DFT results

compound  space group  system  theory  remark  result  observed
Ga3Al2InN3P3  P31m  +3% biaxial strain in the (11-20) plane  PBE  -  strain along the (11-20) plane normal -1.898 %  -
K2AuFeH6  No. 123  -  PBEsol  -  lowest ω_opt(Γ) (< 0 if imaginary) 65.25 cm^-1  -
Cd2PI  -  nanosheet  PBE  -  harmonic mean of the directional hole effective masses 0.129 m_e  -
InGaO3 II  -  pressurized to 1.5 GPa  PBEsol  without LO-TO splitting  ω_max(Γ) 657 cm^-1  -
Ni2InSb  No. 4  pressurized to 8 GPa  MACE-MPA-0 (machine-learned potential)  -  mean atomic volume 15.6 Å³/atom  -
ZnSe  P4/nmm  -  PET-MAD-S 1.6+D3(BJ) (machine-learned potential)  without LO-TO splitting  ω_max(Γ) 249 cm^-1  ZnSe (zincblende, F-43m): highest zone-centre phonon 207 cm⁻¹ (Raman scattering)
Sc2GaAl3N6  No. 8  uniaxially strained by -1% along [001]  PBEsol  doubtful  harmonic mean of the directional hole effective masses 2.485 m_e  -
GeFe2O4  Fd-3m  +0.8% uniaxial strain along [111]  PBE  -  density of electronic states g(E) within roughly 0.4 eV on either side of the Fermi level 0.488 states/eV per atom; electron spin polarization in an energy window around EF -98.91 %; max. atomic spin moment ms 3.591 μB; energy relative to the unstrained structure 0.219 meV per atom; uniaxial tensile stress (negative in compression) 0.910 GPa  unstrained GeFe2O4 (Fd-3m): ordered moment 4.05 μB (for Fe, 1.8 K, neutron powder diffraction)
Ta  Im-3m  +2.25% shear strain between [110] and [001]  AM05  -  density of electronic states g(E) within roughly 0.2 eV on either side of the Fermi level 1.290 states/eV per atom; average electron speed at the Fermi level 6.152 10⁵ m/s; energy relative to the unstrained structure 2.228 meV per atom; σ_shear 1.863 GPa  -
BiSbTe3  -  nanosheet, biaxially strained in plane by +3%  PBEsol  -  energy relative to the unstrained structure 12.05 meV per atom; mean in-plane stress (σxx + σyy)/2 (negative in compression) 2.006 N/m  -
Se2MoO9  Cmmm  at 6 GPa  PBEsol  -  unit-cell edge length a 6.784 Å; lattice constant b 12.19 Å; cell length c 3.641 Å; crystallographic density Dx 4.390 g/cm3; average nearest-neighbor distance 1.792 Å; d_min(Se–first shell) 1.765 Å  -
Al4P3As  No. 38  uniaxially strained by -1.2% along [010]  r2SCAN  -  harmonic mean of the directional hole effective masses 0.354 m_e; energy relative to the unstrained structure 1.274 meV per atom; uniaxial tensile stress (negative in compression) -1.618 GPa  -
Li2CoGeO4  No. 10  uniaxially strained by +2% along [010]  PBEsol  -  electron spin polarization in an energy window around EF -99.75 %; max. atomic spin moment ms 2.479 μB; energy relative to the unstrained structure 2.977 meV per atom; uniaxial tensile stress (negative in compression) 5.356 GPa  -
TiSeTe  -  nanosheet, same cell size and shape as HfSeTe  PBE  -  average nearest-neighbor distance 2.670 Å; thickness between the outermost atoms 3.074 Å; mean Ti-site bond distance (CN = 6) 2.716 Å  -
Ta2Cr3CN4  Amm2  -  r2SCAN  doubtful: it includes the strain energy of another functional's geometry  heat of formation -0.60 eV atom⁻¹  -
Ni3CdGe4Se8  No. 6  -  PBE  -  crystallographic density Dx 5.339 g/cm3; average nearest-neighbor distance 2.410 Å; unit-cell edge length a 9.430 Å; lattice constant b 3.864 Å; cell length c 10.41 Å; lattice angle β of the conventional cell 97.02 °  -
HgTe  F-43m  -  PBE  without LO-TO splitting  ω_max(Γ) 98 cm^-1  HgTe (zinc blende, F-43m): highest zone-centre phonon 116 cm⁻¹ (film, 1.5 K, resonant Raman scattering)
LaCeO3  P3m1  +1.6% biaxial strain in the (0001) plane  PBEsol  -  max. atomic spin moment ms 0.845 μB; energy relative to the unstrained structure 5.105 meV per atom; average in-plane stress (σxx + σyy)/2 (tensile > 0) 3.424 GPa  -
CsNaF2  No. 166  (0001) plane strained biaxially by +1.5%, remaining dimensions unchanged  HSE06@PBE  -  calculated bandgap 7.39 eV  -
LiScAs2O7  No. 5  -  GW (G₀W₀@PBEsol)  -  calculated bandgap 5.88 eV  -
α-quartz germanium(IV) oxide  -  -  PW91  -  heat of formation -1.59 eV atom⁻¹  formation enthalpy -551 kJ/mol (hexagonal, 298 K)
pyrite-type magnesium difluoride  -  -  LDA  -  lowest ω_opt(Γ) (< 0 if imaginary) 117.1 cm^-1; average ε∞ 2.112; orientationally averaged refractive index in the long-wavelength limit 1.453; birefringence (ne − no) 0.000  MgF2 (P42/mnm): size of the birefringence 0.012 (single crystal, green light, optically positive); MgF2 (rutile, P42/mnm): electronic permittivity 1.9; MgF2 (sellaite): refractive index 1.378 (single crystal, at 589 nm, single listed index)
chalcopyrite cadmium tin diarsenide  -  -  WC  -  calculated bandgap 0.00 eV  band gap 0.26 eV (chalcopyrite, 298 K)
SnSiC2  No. 115  -  PBEsol  -  mean atomic volume 12.9 Å³/atom  -